DFT results

According to PBEsol+SOC, Fe5Pt4Ni (space group P4/mmm, #123) has a calculated band gap of 0.0 eV. According to HISS, Ti4Ru2NiAl9 (space group P4mm) (+2% uniaxial strain along [001]) has a calculated band gap of 0.0 eV. At the HSE06 level, Hg8Te3Se5 (space group Cm, #8) shows a calculated band gap of 0.4 eV. At the r2SCAN+D3(BJ) level, PS3F (space group Pc, #7) shows a calculated band gap of 2.4 eV. At the PBEsol+DMFT level, Pt4Ni4Ga (space group I4/mmm) shows a calculated band gap of 0.0 eV. According to r2SCAN, lithium thiogallate (space group Pmn21, #31) has a calculated band gap of 2.1 eV. As measured, LiGaS2 (orthorhombic Pna21) has a band gap of 4.15 eV (single crystal, optical absorption). At the rSCAN level, ZrSnSe2S2 (space group P-4, #81) (at 3 GPa) shows a calculated band gap of 1.2 eV. According to AM05, TaRuCoGa (space group P-43m, #215) has a calculated band gap of 0.0 eV. At the GW (G0W0 from HSE06) level, nitrogen (space group P42/mnm, #136) shows a calculated band gap of 13.6 eV. As measured, N2 (Pa-3) has an optical gap of 8.5 eV (film, 6 K, VUV absorption). According to OFR2, CoPd2 (space group Cmcm) (spins up-down-up-down) has a calculated band gap of 0.0 eV. At the PBEsol level, MnFe (space group P-6m2, #187) (P-6m2 configuration, 64% heteroatomic pairs) (remark: doubtful) shows a calculated band gap of 0.0 eV. According to r2SCAN, ZrGeSiN4 (space group Imma, #74) (under biaxial strain of +1% in the (001) plane) has a calculated band gap of 0.8 eV.